According to PBE, Co2Ni2PbGe [P3m1] (at 10 GPa) has a density of states within about 0.2 eV of the Fermi energy of 0.812 states/eV per atom. At the rVV10 level, GeBi4Te7 [P-3m1] (-0.75% uniaxial strain along [1-100]) shows a strain energy of 0.290 meV atom⁻¹ and a stress along the uniaxial loading direction (positive for tension) of -0.363 GPa. At the AM05 level, C5HfNb2Ta2 [P1] (P1 order) (remark: doubtful: it includes the strain energy of another functional's geometry) shows a heat of formation of -0.76 eV atom⁻¹. At the PBE+D3(BJ) level, FeTaP2I2 [P-6m2] (+0.8% biaxial strain in the (0001) plane) shows a lattice parameter along the a axis of 3.458 Å, a length of lattice vector c of 11.99 Å, a ρ of 7.392 g/cm^3, an average nearest-neighbor distance of 2.541 Å, a distance from iron to the closest atom in its first coordination shell of 2.289 Å and a maximum first-shell bond length around iron of 2.289 Å. At the PBE level, Co2NiRuSi8 [C2/m] (-1% biaxial strain in the (010) plane) (remark: doubtful: the average over energy may be far from the value at the Fermi level itself, and can even change the other way) shows a density of states within about 0.4 eV of the Fermi energy of 0.368 states/eV per atom. At the HSE06 level, Cr3KO8 [C2/m] (+2% uniaxial strain along [001]) shows a calculated bandgap energy of 2.37 eV. According to LDA, ilmenite-type sodium metaniobate (remark: doubtful: it includes the strain energy of another functional's geometry) has a heat of formation of -2.84 eV atom⁻¹. Experiment gives NaNbO3 (Pbcm) a formation enthalpy of -1315.9 kJ/mol (298 K). According to LDA, Zn7S6Se [Imm2] (-1% biaxial strain in the (001) plane) has a harmonic mean of the directional hole effective masses of 0.410 m_0, a strain energy of 1.072 meV atom⁻¹ and a mean in-plane stress (negative in compression) of -0.938 GPa. According to PET-OMat-S (machine-learned potential), Mg3ZnO4 [Pm-3m] has a min. optical phonon freq. at Γ (imag. as negative) of 179.0 1/cm. According to MACE-MPA-0 (machine-learned potential), LuRu5 [P6/mmm] has a min. optical phonon freq. at Γ (imag. as negative) of -57.99 1/cm. At the HSEsol level, ordered Ge0.2Si0.8 [R-3m] shows a calculated bandgap energy of 1.04 eV. Experiment gives Ge0.2Si0.8 (alloy, amorphous) an optical gap of 1.62 eV (film, hydrogenated (a-Si1-xGex:H), glow discharge). At the PBEsol level, AgCuRu [P3m1] shows a ρ of 10.90 g/cm^3, an average nearest-neighbor distance of 2.613 Å, a lattice parameter along the a axis of 2.681 Å, a length of lattice vector c of 6.669 Å and a ⟨d⟩ from the Ru site to its 12 NNs of 2.697 Å. At the rev-vdW-DF2 level, Mo2SSe2Te [P3m1] (+1.5% biaxial strain in the (0001) plane, other dimensions held) shows a calculated E_g (direct) of 0.593 eV. At the PBEsol level, 4H-carborundum shows a polycrystalline shear modulus in the Voigt-Reuss-Hill approximation of 185.7 GPa, a Young's modulus (Voigt–Reuss–Hill average) of 435.8 GPa, an elastic stiffness coefficient c11 of 496.7 GPa, an elastic stiffness coefficient c12 of 114.2 GPa and an elastic stiffness coefficient c13 of 58.33 GPa. In experiments on SiC (P63mc), the Young's modulus is 440 GPa (mixed 4H and 6H, ceramic, 1 wt% C added, 0.22 wt% O in powder, mainly 6H), the C11 is 502 GPa (hexagonal (4H, 6H), single crystal, one value given for both 4H and 6H), the C12 is 95 GPa (hexagonal (4H, 6H), single crystal, one value given for both 4H and 6H) and the C13 is 52 GPa (4H, 300 K). In experiments on SiC (phase not stated), the shear modulus is 169 GPa (296 K, listed among synthetic fibers). According to PBEsol, GeO6Te2 [P21/c] (+2% uniaxial strain along [001]) has a maximum first-shell bond length around germanium of 1.905 Å and a mean transverse normal strain of -0.649 %. According to MACE-MPA-0 (machine-learned potential), Ti2HgCd [Fm-3m] has a heat of formation of 0.06 eV atom⁻¹. At the HSE06@PBE level, ordered Mg0.25Zn0.75O [P3m1] (+1% biaxial strain in the (0001) plane, other dimensions held) shows a calculated E_g (direct) of 2.948 eV. Experimentally, Mg0.25Zn0.75O (alloy, P63mc) has a band gap of 3.83 eV (film, optical absorption). At the WC level, CuMoN2 [P63/mmc] shows a calculated bandgap energy of 0.00 eV. At the LDA level, Sn4S7Se [Cm] (+2% uniaxial strain along [001], other dimensions held) shows an electron effective mass m* of 0.33 m_0. According to PBE, GaAl2AsSb2 [P3m1] (-2.25% biaxial strain in the (0001) plane, other dimensions held) has a strain energy of 12.38 meV atom⁻¹ and a mean in-plane stress (negative in compression) of -3.279 GPa. At the PET-MAD-S 1.6 (machine-learned potential) level, BrPRu2S2 [P21] (+2.25% biaxial strain in the (001) plane) shows a cell volume per atom of 17.0 Å^3/atom. At the MACE-MPA-0 (machine-learned potential) level, ordered Sn0.875Si0.125 [Cm] shows a heat of formation of 0.05 eV atom⁻¹. At the PBE level, ordered ZnTe0.5Se0.5 [P3m1] shows a heat of formation of -0.56 eV atom⁻¹. According to LAK, triiron silicide [Pm-3m] (remark: doubtful) has a heat of formation of -0.10 eV atom⁻¹. Measurements on Fe3Si (Fm-3m) find a formation enthalpy of -0.267 eV per atom (at 298 K, by metal solution calorimetry).